DFT results

At the PBEsol level, Hf2SnGeO8 (Cmmm) (+1% biaxial strain in the (001) plane, other dimensions held) shows a lowest Γ-point phonon frequency excluding acoustic modes (imaginary reported as negative) of 87.39 cm-1, a mean high-frequency relative permittivity of 4.650 and a long-wavelength index of refraction (isotropic average) of 2.156.
At the PBEsol level, AuBiSn2 (P-3m1, No. 164) shows an E_form of -0.07 eV atom⁻¹.
At the MACE-MPA-0 (machine-learned potential) level, LiSbS2 (C2/c, No. 15) ((100) plane strained biaxially by +1%) shows a V/N of 21.8 Å^3/atom.
At the PBE0@PBE level, cadmoselite (cadmium selenide) shows a theoretical E_g (direct) of 2.181 eV. Experiment gives CdSe (P63mc) a band gap of 1.7 eV (300 K).
At the LAK level, aluminum arsenide ((001) in-plane biaxial strain of -3%, no out-of-plane cell relaxation) shows an E_strain of 23.99 meV/atom and an average of the two in-plane principal stresses (tension taken as positive) of -5.746 GPa.
At the mBJ level, NaLiY2Te4 (Cm, No. 8) shows a CBM effective mass of 0.48 mₑ.
According to PBEsol, VWCN (P3m1, No. 156) has a calculated density of 11.44 g/cm^3, a ⟨d_NN⟩ of 2.118 Å, a lattice parameter along the a axis of 2.827 Å, a cell length c of 5.468 Å and an avg. NN distance at the V site (6 neighbors) of 2.110 Å.
At the MACE-MPA-0 (machine-learned potential) level, TiTaSi (Pnma, No. 62) shows a V/N of 16.1 Å^3/atom.
At the SevenNet-l3i5 (machine-learned potential) level, LaYGa2O6 (I-42m) shows an E_form of -2.63 eV atom⁻¹.
At the RPBE level, TiSi (Cmmm) (+3% biaxial strain in the (010) plane) shows a lowest Γ-point phonon frequency excluding acoustic modes (imaginary reported as negative) of 162.5 cm-1.
According to PET-MAD-S 1.6 (machine-learned potential), ordered Sn0.5Ge0.25Si0.25 (P-4m2, No. 115) has an elastic constant C44 of 32.07 GPa, a Poisson's ratio ν_H in the Hill approximation of 0.305, a theoretical Vickers hardness (H_v, empirical model) of 3.665 GPa, an aggregate compressional wave velocity V_P of 4.165 km/s, a transverse sound velocity v_t of the polycrystalline aggregate of 2.207 km/s and a Θ_D (elastic) of 241.3 K.
At the rVV10 level, CdGe2I6 (P-3m1, No. 164) shows an E_form of -0.78 eV atom⁻¹.
According to rVV10, ScSnGeSbSe5 (P3m1, No. 156) ((0001) plane strained biaxially by -2%) (remark: doubtful: the gap is so narrow that the bands may be inverted) has a CBM effective mass of 0.57 mₑ.
According to PBE, Heusler ScCu2In (Fm-3m, No. 225) has a V/N of 16.6 Å^3/atom. In experiments on ScCu2In (Fm-3m), the volume is 16.09 Å³/atom (diffraction).
According to PBE, argutite (germanium dioxide) ((001) plane strained biaxially by -3%) has a V/N of 9.4 Å^3/atom. In experiments on unstrained GeO2 (P42/mnm), the volume is 9.26 Å³/atom (diffraction).
At the PET-MAD-S 1.6 (machine-learned potential) level, high quartz (silica) (uniaxial strain ε = -2.25% along [0001]) shows a V/N of 13.6 Å^3/atom. Experimentally, unstrained SiO2 (P6222) has a volume of 13.23 Å³/atom (diffraction).